First-principles data

Crystal; Space group; System; measured; Functional; Calculated Eg (direct) [eV]
lonsdaleite silicon; -; -; Si (Fd-3m): smallest direct gap 3.37 eV (0 K, at Gamma point); B3PW91; 2.199
alpha-PbO2-type germanium dioxide; -; -; GeO2 (rutile, P42/mnm): band gap 4.68 eV (10 K, optical absorption); r2SCAN; 2.593
Ba2LaNbO6; C2/m; -; -; GW (G0W0@PBEsol); 4.593
GeSi5C6; P3m1; on the lattice of PbSi5C6; -; PBE0@PBE; 4.719
Ge2STe; Pm; -; -; PBEsol; 0.223
In2SeS; P-3m1; -4.5% biaxial strain in the (0001) plane, other dimensions held; -; LDA; 0.959
GeBr4; P21/c; +4.5% biaxial strain in the (001) plane, other dimensions held; -; LDA; 2.765
BaSb2O6; P-31m; -; -; PBE0; 5.338
cubic perovskite magnesium titanate; -; -; MgTiO3 (geikielite, R-3): band gap 3.7 eV; AM05; 2.343
La2GaAlO6; R-3; -; -; HSE06; 5.978
SnWO5; I4mm; -; -; B3LYP; 3.947
ZnZrO3; R3c; -; -; PBE0@PBE; 6.380
Sc3Zn2CdGa3O12; Cm; -3% uniaxial strain along [010]; -; GLLB-SC; 4.177
InSbS3; C2/m; -; -; rVV10; 1.184
HfGeSi2O8; Pm; +3% biaxial strain in the (010) plane; -; GW (G0W0@PBE); 3.735
Mo2SeTe3; P3m1; -1% uniaxial strain along [11-20]; -; HSE06@PBE; 1.482